formula; symmetry; case; theory; remark; result; measured
BiInS2; P3m1, #156; at 3 GPa; DFT (LDA); doubtful; volume 27 Å³ per atom; -
MnZn6O8; Fm-3m, #225; -; DFT (LDA); -; formation energy -1.6 eV per atom; -
zinc telluride; F-43m, #216; +1.6% biaxial strain in the (001) plane; DFT-PBEsol; without LO-TO splitting; highest zone-center phonon 177 cm⁻¹; unstrained ZnTe (zinc blende, F-43m): highest zone-centre phonon 177 cm⁻¹ (single crystal, 300 K, off-resonance Raman)
scandium aluminate; R3m, #160; -; DFT-r2SCAN; -; hole mass (harmonic mean over directions) 0.907 m_e; -
Al2InSb2As; Imm2, #44; -; DFT-PBE; -; hole mass (harmonic mean over directions) 0.140 m_e; -
CoFeB; Fmmm, #69; +0.8% biaxial strain in the (100) plane; DFT-PBEsol; -; "density of states within about 0.2 eV of the Fermi level 0.807 states/eV per atom; spin polarisation near the Fermi level -16.05 %; largest spin moment on one atom 1.791 μB; energy relative to the unstrained cell 1.638 meV/atom; mean in-plane stress, positive in tension 4.038 GPa"; -
ordered Sn0.5Ge0.5; R-3m, #166; +3% biaxial strain in the (0001) plane; DFT-PBEsol; -; volume 30 Å³ per atom; -
WNbSe4; P-3m1, #164; -; rev-vdW-DF2; -; density of states within about 0.4 eV of the Fermi level 0.411 states/eV per atom; -
HfSiC2; R3m; -; PET-OMat-S (machine-learned potential); -; bulk modulus 159 GPa; -
AlLaCaO4; I4mm, #107; -; DFT-PBEsol; -; elastic Debye temperature 598.7 K; -
fluorite-type nickel disilicide; -; -1.5% biaxial strain in the (001) plane; GFN1-xTB (tight binding); -; lowest optical phonon at the zone centre (negative if imaginary) 142.1 cm⁻¹; -
BeBr2; Ibam; -1.5% uniaxial strain along [001]; PBE+D3(BJ); -; "lowest optical phonon at the zone centre (negative if imaginary) 49.86 cm⁻¹; mean electronic relative permittivity 3.136; long-wavelength refractive index (mean over directions) 1.771"; -
Zn2CdPAs; P4mm, #99; on the lattice of PbZn2PAs; LAK; -; density of states within about 0.2 eV of the Fermi level 0.190 states/eV per atom; -
Bi5SbSe4Te5; Cm, #8; +2.4% biaxial strain in the (001) plane, other dimensions held; SevenNet-l3i5+D3(BJ) (machine-learned potential); -; "energy relative to the unstrained cell 9.283 meV/atom; mean in-plane stress, positive in tension 1.902 GPa"; -
B2 cesium chloride; -; +1.5% biaxial strain in the (001) plane; DFT-PBE; -; "energy relative to the unstrained cell 1.517 meV/atom; mean in-plane stress, positive in tension 0.518 GPa"; -
EuGe2-type CaSi2; P-3m1; -; rSCAN; -; computed band gap 0.0 eV; CaSi2 (6-layer polytype, R-3m): band gap 0 eV (metallic, no gap)
zirconium silicon sulfide; P4/nmm, #129; -; MACE-MPA-0 (machine-learned potential); -; lowest optical phonon at the zone centre (negative if imaginary) 141.8 cm⁻¹; -
Nb2CN; P4/mmm, #123; -; revPBE; -; "density of states within about 0.2 eV of the Fermi level 0.416 states/eV per atom; mean Fermi velocity 8.312 10⁵ m/s"; -
Sn2LaKO6; P4/mmm, #123; at 5 GPa; DFT-r2SCAN; -; change in volume -2.747 %; -
LiH; Fm-3m; -3% uniaxial strain along [110]; DFT (LDA); without LO-TO splitting; highest zone-center phonon 722 cm⁻¹; unstrained LiH (Fm-3m): highest zone-centre phonon 592.4 cm⁻¹
NiMn; Amm2, #38; -; DFT-PBEsol; -; volume 11 Å³ per atom; NiMn (P4/mmm): volume 11.89 Å³/atom (diffraction)
Ca3GeS; Pnma, #62; -; MACE-MPA-0 (machine-learned potential); -; volume 28 Å³ per atom; -
Cr3Mo3Ge2; R32, #155; -; PET-OMat-S (machine-learned potential); -; bulk modulus 238 GPa; -
Ga3PAs2; Cc, #9; -; DFT-r2SCAN; -; "lattice constant a 6.848 Å; lattice constant b 11.86 Å; lattice constant c 6.846 Å; density 4.939 g/cm³; mean distance to the nearest neighbour 2.393 Å; β of the conventional cell 109.4 °"; -